DFT results

orthorhombic Ga2InAlSb4 (P222_1, #17), 2 + 2 superlattice by DFT (PBEsol) → V/N 23.7 Å^3/atom
1T-HfSe2 (P-3m1, #164) by r²SCAN+rVV10 → V/N 25.2 Å^3/atom
Nb2TiCN2 (Pm) by DFT (PBEsol) → V/N 11.1 Å^3/atom
monoclinic LiAsSe2 (Cm, #8) by PET-OMAD-S (machine-learned potential) → V/N 20.5 Å^3/atom; vs lab value: LiAsSe2 (Cc): volume = 21.74 Å³/atom (100 K, diffraction)
monoclinic Nb2Ti5Hf5 (Pc, #7), 2 + 2 superlattice by PET-OMAD-S (machine-learned potential) → V/N 18.9 Å^3/atom
AlGaN2 (P-4m2), 4 + 4 superlattice by PET-OMAD-S (machine-learned potential) → V/N 10.9 Å^3/atom
TiGaAl2Sb2As2 (P-4m2), 2 + 2 superlattice by DFT (PBE) → V/N 27.1 Å^3/atom
TaNbO4F2 (P4/mmm), 1 + 1 superlattice by SevenNet-l3i5 (machine-learned potential) → V/N 15.7 Å^3/atom
cubic Tc (Fm-3m, #225) by DFT (r2SCAN) → V/N 14.2 Å^3/atom; vs lab value: Tc (P63/mmc): volume = 14.30 Å³/atom (diffraction)
rhombohedral SnCs2Br3Cl3 (R3m, #160), 1 + 1 superlattice by DFT (PBEsol) → V/N 33.2 Å^3/atom
PdPt (P4/nmm), 2 + 2 superlattice by PET-OMat-S (machine-learned potential) → V/N 15.4 Å^3/atom
trigonal In3PSb2 (P3m1, #156) by DFT (PBEsol) → V/N 31.4 Å^3/atom
Sc2AlBP4 (Pm) by DFT (PBE) → V/N 19.6 Å^3/atom
orthorhombic SnGeSi4 (Pmma, #51), 2 + 2 superlattice by PET-OMat-S (machine-learned potential) → V/N 23.2 Å^3/atom
trigonal HgCdS2 (P3m1, #156), 2 + 2 superlattice by DFT (PBE) → V/N 26.5 Å^3/atom
tetragonal Al4Cu2NbTi (P-4m2, #115) by DFT (PBEsol) → V/N 14.8 Å^3/atom